Within HSE06+D3, monoclinic MgGeO<sub>3</sub> [P2<sub>1</sub>/m] is found to have a calculated band gap E<sub>g</sub> of 5.21 eV. Measurements on MgGeO3 (Pbca) find an optical gap of 5.68 eV (polycrystal, 295 K, diffuse reflectance). Within HSE, Sr4Br3Cl5 [Pm] (+5.4% shear strain between [100] and [010]) is found to have a calculated band gap E<sub>g</sub> of 6.17 eV. cubic ordered PtAl<sub>0.75</sub>Ga<sub>0.25</sub> [Im-3m] was studied in HSE, where its calculated band gap E<sub>g</sub> equals 0.00 eV. Within WC, tetragonal Cs2ZnTiTe4 [I-42m] is found to have a calculated band gap E<sub>g</sub> of 1.17 eV. rhombohedral ordered Cd<sub>0.25</sub>Zn<sub>0.75</sub>Se [R3m] (at 3 GPa) was studied in LDA, where its calculated band gap E<sub>g</sub> equals 0.86 eV. When Cd0.25Zn0.75Se (alloy, F-43m) is measured, the band gap is 2.46 eV (film, 15 K, photoluminescence). Mg4Te7O [R3] was studied in HSE, where its calculated band gap E<sub>g</sub> equals 1.07 eV. Within SCAN+rVV10, InGa2P2Bi [Cm] is found to have a calculated band gap E<sub>g</sub> of 0.00 eV. rhombohedral SbSeBr [R3m] was studied in DD-r2SCANH, where its calculated band gap E<sub>g</sub> equals 1.40 eV. Experimentally, SbSeBr (Pnma) has a band gap of 1.92 eV (single crystal, photoconductivity spectrum). Within DD-r2SCANH, monoclinic PbCl<sub>4</sub> [C2/c] (at 3 GPa) is found to have a calculated band gap E<sub>g</sub> of 3.43 eV. rhombohedral Pb<sub>2</sub>ZrNbO<sub>6</sub> [R3m] was studied in r2SCAN+rVV10, where its calculated band gap E<sub>g</sub> equals 0.00 eV. rhombohedral AgAlS<sub>2</sub> [R-3m] (-2.4% uniaxial strain along [1-100]) was studied in r2SCAN50, where its calculated band gap E<sub>g</sub> equals 4.98 eV. Experimentally, unstrained AgAlS2 (I-42d) has a band gap of 3.13 eV (single crystal, room-temperature gap). Within GW (G₀W₀@HSE06), orthorhombic KNaCa<sub>2</sub>Cl<sub>2</sub>Br<sub>4</sub> [Amm2] is found to have a calculated band gap E<sub>g</sub> of 7.23 eV.